Crystal  Space group  System  Theory  Remark  Volume [Å³ per atom]  measured
ZnGe2O5  P-1  -  r²SCAN  -  10.4  -
InGa3As4  Amm2  -  PBE+D3  -  24.9  -
MgHgZn2S4  P3m1  -  MACE-MPA-0 (machine-learned potential)  -  22.6  -
Mo3W4Ta  Cmmm  uniaxially strained by +2% along [010]  EAM (force field)  -  16.2  -
HfPb  Pm-3m  -  r²SCAN  -  23.2  -
LiMn2O3F  Pnma  -  PBE+U  -  11.2  -
V3HfO8  Cm  -  PET-OMat-S (machine-learned potential)  -  12.8  -
ordered CsIn0.5Ga0.5Se2  I-42m  -  vdW-DF-cx  -  31.0  -
ordered GaAs0.25P0.75  P-43m  uniaxially strained by -1.2% along [110]  GGA-PBE  -  21.4  -
AlInO3  Pm-3m  pressurized to 6 GPa  MACE-MPA-0 (machine-learned potential)  -  10.0  -
GeO (germanium(II) oxide)  Cmc21  pressurized to 1 GPa  rev-vdW-DF2  -  14.5  -
ordered Sn0.125Si0.875  P-43m  under biaxial strain of -1% in the (001) plane  MACE-MPA-0 (machine-learned potential)  -  22.0  -
wurtzite CdTe  P63mc  at 1 GPa  WC  -  33.7  CdTe (F-43m) at ambient pressure: volume = 34.01 Å³/atom (diffraction)
PdPtCo2  Pmmm  under biaxial strain of -0.75% in the (001) plane  EAM (force field)  -  12.9  -
W2CrAlN2  P4mm  -1% biaxial strain in the (001) plane  SevenNet-0 (machine-learned potential)  doubtful: it relaxed to a cell whose proportions differ from the given one's by over 8%  10.6  -
Cu3P (cuprous phosphide)  P-3m1  -  GGA-PBE  -  12.9  volume = 13.03 Å³/atom (diffraction)